First-principles data

rhombohedral CuAlSn2O6 in R3 / MACE-MPA-0 (machine-learned potential) / volume 11.3 Å³/atom
tetragonal Mg2CdAsCl3 in P4/mmm / PET-OMAD-S (machine-learned potential) / formation energy -1.15 eV/atom
Na3CuI4 in R-3m, at 1.5 GPa / PBEsol+U / volume 28.0 Å³/atom
monoclinic Ga3AlO6 in Cm / rSCAN / theoretical band gap 3.04 eV; vs measured: Al0.5Ga1.5O3 (alloy, monoclinic beta, C2/m): band gap 5.15 eV (film, XPS energy loss onset)
TaNbAsP in Imm2 / PET-OMat-S (machine-learned potential) / volume 16.9 Å³/atom
LaYAl2O6 in I-42m / optB86b-vdW / theoretical band gap 3.70 eV
SiGe7 in P-43m, +0.8% biaxial strain in the (111) plane / DFT-PBEsol / lattice constant a 5.676 Å / density 4.872 g/cm³ / mean distance to the nearest neighbour 2.439 Å / shortest distance from Ge to its first shell of neighbours 2.421 Å / longest distance from Ge to its first shell of neighbours 2.470 Å / strain normal to the (111) plane -0.313 %
c-boron nitride, under uniaxial strain of +3% in the [111] direction, other dimensions fixed / DFT (LDA) / theoretical smallest direct gap 7.963 eV; vs measured: BN (hexagonal (layered), P63/mmc): smallest direct gap 6.42 eV (film, 300 K, photocurrent excitation spectroscopy)
cubic manganese monotelluride (MnTe) in Fm-3m / DFT (LDA) (remark: without LO-TO splitting) / highest zone-center phonon frequency 178 cm-1; vs measured: MnTe (F-43m): highest zone-centre phonon 190 cm⁻¹ (film, 17 K, Raman scattering)
In2STe2, nanosheet / PBE+D3(BJ) (remark: doubtful) / work function 5.63 eV
orthorhombic Al4TeSeS2 in Fmm2 / DFT-PBE / density of states within about 0.2 eV of the Fermi level 0.085 states/eV per atom
orthorhombic In2AlP2Sb in Imm2 / DFT-PBEsol / longest distance from Al to its first shell of neighbours 2.622 Å
rhombohedral Fe3AlB6O15 in R3 / PBE+U / largest spin moment on one atom 4.340 μB
monoclinic Pd4SiGe3 in Pm / vdW-DF-cx / density of states within about 0.2 eV of the Fermi level 0.255 states/eV per atom
tetragonal SrAl2TiO6 in I-42m / rigid-ion Morse (force field) (remark: doubtful: it relaxed to a cell whose proportions differ from the given one's by over 8%) / lowest optical phonon at the zone centre (negative if imaginary) -146.1 cm⁻¹
orthorhombic W2GeSi3 in Amm2, under uniaxial strain of -2% in the [100] direction / DFT-PBE / volume 13.9 Å³/atom